Calculated properties

[r²SCAN+D4] GaAlSe₃ [Cmc2₁], atomically thin sheet, 3-layer: calculated E_gap = 2.3 eV
[HISS] In₂Ga₂P₃As [P3m1], (112̄0)-oriented surface, 4.0 Å slab: calculated E_gap = 2.8 eV
[r2SCAN] BaAu2InSn, (100) film, about 9 Å thick: calculated E_gap = 0.0 eV
[SCAN0] CdZn3Se3Te [R3m]: calculated E_gap = 2.7 eV
[PBEsol] Sc₄P₃S [Cmmm]: calculated E_gap = 0.0 eV
[HSE06] MgPb₃S₂Se₂ [R3m], (112̄0)-oriented surface, 4.1 Å slab: calculated E_gap = 2.9 eV
[r2SCAN] MoPt₂Si₂Ge [Pmc2₁], (010)-oriented surface, 9.3 Å slab: calculated E_gap = 0.0 eV
[HSE06] Sc2Ni6Si, (100) film, about 8 Å thick (on the ordered crystal's own axes): calculated E_gap = 0.0 eV
[LDA] delafossite copper aluminum oxide [R3̄m]: calculated E_gap = 1.9 eV
[r2SCAN] Ba3Sn2 [P43212], (100) surface, 9.8 Å film: calculated E_gap = 0.0 eV
[HSE06] PtAl₄Ge [P4/mmm]: calculated E_gap = 0.0 eV
[r²SCAN+D3(BJ)] SbAsO₃ [P2₁/c]: calculated E_gap = 3.8 eV
[HSE06] Sr₂MgS₂I₂ [I4/mmm]: calculated E_gap = 3.2 eV
[HSE06] CdTe (cadmium telluride) [Pbca], (100)-oriented surface, 7.8 Å slab: calculated E_gap = 1.8 eV [experimental value: bulk CdTe (F-43m): band gap 1.56 eV (bulk)]
[HSE06+D3] ZrMoWO₈ [P3m1]: calculated E_gap = 4.8 eV
[rev-vdW-DF2] CaCu₂Al, slab cut parallel to the (112̄0) plane, thickness ≈ 10 Å, Sn substituted for the outermost Al: calculated E_gap = 0.0 eV
[HSE06] RhPt₂, slab cut parallel to the (001) plane, roughly 12 angstroms thick: calculated E_gap = 0.0 eV
[HSE06] TaNi₂Al₅ [I4/mmm], (100)-oriented surface, 3.9 Å slab: calculated E_gap = 0.0 eV
[PBEsol] hexagonal lanthanum chloride: calculated E_gap = 4.0 eV [experimental value: optical gap 6.53 eV (10 K, luminescence excitation spectrum)]
[HISS] Hf₂ZnIn [P4/mmm]: calculated E_gap = 0.0 eV
[HSE06+D3(BJ)] VPt₂S₄Te₂ [C2/m], atomically thin sheet, 2-layer: calculated E_gap = 0.0 eV
[mBEEF] CaYAuSn [F4̄3m]: calculated E_gap = 0.0 eV
[HSEsol] HfGe₂BiO₈ [I4̄m2]: calculated E_gap = 0.0 eV
[r2SCAN] Al₂B₃As₃Sb₂ [Imm2], (010)-oriented surface, 3.7 Å slab: calculated E_gap = 0.0 eV
[HISS] Al5As2Sb3 [R3m], (11-20) surface, 6.3 Å film: calculated E_gap = 0.8 eV
[LDA] GaAl₃BAs₅ [Imm2], (010)-oriented surface, 7.7 Å slab: calculated E_gap = 0.4 eV
[HSE06] HfZrSbAs [P3̄m1], (112̄0)-oriented surface, 7.7 Å slab: calculated E_gap = 0.0 eV
[HSE06] ScSbO₄ [Cmmm]: calculated E_gap = 3.5 eV
[HISS] Sc₆GeS₅ [C2/m]: calculated E_gap = 0.0 eV
[HISS] MnFe₃Co [Cmmm]: calculated E_gap = 0.0 eV
[HSE06+D3(BJ)] 4Hb-tantalum disulfide, atomically thin sheet, 3-layer: calculated E_gap = 0.0 eV
[HISS] SrMn₂F₆ [P3̄1m], (101̄1)-oriented surface, 7.0 Å slab: calculated E_gap = 5.5 eV